First-principles data

At the r²SCAN+rVV10 level, the (11-20) surface of CoCu2Al3 [P3m1] (8.2 Å film) shows a magnetic moment per atom of 0.22 Bohr magnetons per atom.
At the rVV10 level, Pb substituting for vanadium (4-fold site) in beta-V2O5 (substituted fraction x = 1/8) shows a substitution energy E_sub of 7.28 eV.
At the HSE06 level, MnAl10Au2 [C2/m] (two solute atoms far from each other) (remark: doubtful: it includes the strain energy of another functional's geometry) shows a pair interaction energy E_int (negative values indicate attraction) of -1.155 eV.
According to r2SCAN, FrPbSb(010) surface [C2/m] (film thickness 9.2 Å) has an ionisation energy of 2.97 eV.
According to r2SCAN, Cr substituting for vanadium in tetragonal scheelite BiVO4 (substituted fraction x = 1/4) has a substitution energy E_sub of 2.62 eV.
According to HSE06, Fe2RuB3 [R32] has a theoretical band gap of 0.00 eV.
According to optB88-vdW, Zr substituting for In in Nb3In [Pm-3n] (substituted fraction x = 1/8) has a density of states N(E) averaged over approximately E_F ± 0.4 eV of 1.202 states/eV per atom.
According to PBEsol, the (001) surface of SrMgGe [Pnma] (4.2 Å film) has an ionisation energy of 2.40 eV.
According to HSE06, the (001) surface of YbNiGa [Pnma] (14.7 Å film) has a theoretical band gap of 0.00 eV.
At the r2SCAN level, Ca2IrAuIn4 [Pm] shows a volume per atom of 23.0 Å³/atom.
According to LDA, a neutral missing Te atom (site 1 of 7) in ordered ZnSe0.125Te0.875 [P3m1] (48-atom supercell, referenced to the pure elements) (remark: doubtful: it includes the strain energy of another functional's geometry) has a ΔE_f of 3.80 eV.
According to HSE06, a film with its surfaces parallel to the (11-20) planes of TiMoC (t ≈ 8 Å, outermost Ti atoms replaced with Zr) has a work function of 3.04 eV.
At the rMS-RPBEl level, the (11-20) surface of SrMgAu2Zn2 [P-3m1] (9.0 Å film) shows a work function of 3.47 eV.
At the PBEsol level, beta-RbSiH3(010) surface (film thickness 13.4 Å) shows an E_surf of 0.15 J m⁻².
At the r2SCAN level, BaAl2Sn2 [P4/nmm] shows a volume per atom of 27.6 Å³/atom.
According to r2SCAN, ordered Sn0.5Si1.5GeC [Fmm2] has a length of lattice vector a of 6.437 Å, a b of 7.682 Å and a c-axis length of 10.62 Å.
According to PBEsol+DMFT, Fe2Al [I4/mmm] has a largest screened d-shell local moment in the paramagnetic phase of 1.445 μ_B, a maximum equal-time d-shell moment of 2.165 μ_B and a quasiparticle mass renormalization of 3.695.
According to r²SCAN+SOC, a neutral Sc-on-Ag antisite in La2ScAg [P4mm] (32-atom cell, from the pure elements) (remark: doubtful: it includes the strain energy of another functional's geometry) has a ΔE_f of 0.96 eV.
According to EAM (force field), Au3Ag4 [C2/m] has a volume per atom of 17.3 Å³/atom.
According to HSE06, a neutral missing Zr atom in ZrAu6Ag [C2/m] (32-atom supercell, referenced to the pure elements) (remark: doubtful: it includes the strain energy of another functional's geometry) has a ΔE_f of 2.78 eV.
According to HSE06, Hf substituting for Nb (site 1 of 3) in TiNb7 [I4/mmm] (substituted fraction x = 1/28) has a substitution energy E_sub of 0.43 eV.
At the r2SCAN level, Y substituting for La (next to 3 As and 3 Se) in La8As4PSe3 [R-3m] (substituted fraction x = 1/16) shows a substitution energy E_sub of 0.30 eV.
According to MACE-MPA-0 (machine-learned potential), NaLiMgZrSe4 [P2/m] has a v_t (polycrystal) of 2.346 km s⁻¹ and a Debye temperature derived from elastic moduli of 275.6 K.
At the LDA level, LaRuSn3 [I4mm] (remark: doubtful: it includes the strain energy of another functional's geometry) shows a formation energy per atom of -0.50 eV/atom.
According to TASK, In2AlAsSb2 [P1] has a strong optical absorption onset E_onset at 10 μm⁻¹ of 2.117 eV, a R(589 nm) of 33.73 %, an imaginary refractive index (589 nm) of 0.455, an index of refraction n for 193 nm light of 1.292 and an imaginary refractive index (193 nm) of 2.393.
According to r2SCAN, Cs2CrF6(110) surface [Fm-3m] (film thickness 6.3 Å) has a vertical distance between the film's topmost and bottommost nuclei of 5.420 Å.
According to HSEsol, the (11-20) surface of HfTiN [P3m1] (9.3 Å film) has a density of states N(E) averaged over approximately E_F ± 0.2 eV of 0.450 states/eV per atom.
According to HSE06, RbErO2 [R-3m] has a maximum local spin moment of 2.900 μ_B.
At the PBEsol level, ZrCuGe(001) surface [P4/nmm] (film thickness 13.3 Å) shows a work function of 3.21 eV.
At the WC level, the (010) surface of CaV2O6 [C2/c] (9.8 Å film) shows an EA of 4.44 eV.
At the PBEsol level, Ni [R-3m] shows a volume per atom of 10.4 Å³/atom. In experiments on Ni (Fm-3m), the volume is 10.94 Å³/atom (diffraction).
At the r2SCAN level, Mg substituting for Si in alpha-quartz SiO2 (substituted fraction x = 1/9) shows a net spin magnetization integrated over the cell of 2 μ_B and a maximum local spin moment of 0.404 μ_B.